DFT results

With r2SCAN meta-GGA, we obtain for the (11-20) facet of CsSrBr3 in R3c (16.7 Å film) an ionisation energy of 6.86 eV.
With rVV10, we obtain for the neutral point defect v_{As} in zinc-blende AlAs in F-43m (54-atom cell, As-rich) (remark: doubtful: it includes the strain energy of another functional's geometry) an E_form of 3.50 eV.
Calculations on Y6AsSb5 in C2/m with HSE06 hybrid DFT (remark: doubtful: it includes the strain energy of another functional's geometry) yield a ΔHf of -1.46 eV per atom.
With AM05, we obtain for Y8SiBi3Te4 in R-3m an average DOS within approximately ±0.4 eV of the Fermi level of 0.373 states/eV per atom.
Calculations on Rh3CoAl4 in P4/mmm with LDA (VWN) yield an average DOS within approximately ±0.4 eV of the Fermi level of 0.346 states/eV per atom and a maximum local spin moment of 0.001 Bohr magnetons.
When U2PN2 (P-3m1) is measured, the ordered moment is 1.7 μB (for U, 4 K, neutron diffraction). Calculations on U2PN2 in P-3m1 with DFT-LDA yield an average DOS within approximately ±0.4 eV of the Fermi level of 1.840 states/eV per atom, a spin polarization P close to the Fermi level of 20.86 % and a maximum local spin moment of 0.427 Bohr magnetons.
Calculations on the (100) surface of YbVO4 in I41/amd (10.5 Å film) with SOGGA (remark: 4f moments left out) yield a magnetization M of 0.00 μ_B/atom.
Calculations on the (010) facet of Ga2AlAsSe3 in Cm (7.7 Å film) with r²SCAN+D3(BJ)-ATM (remark: doubtful: the cells may differ in a second way, such as a distortion that only some of them made, so their differences needn't come from the stated change) yield an ionisation energy of 6.20 eV.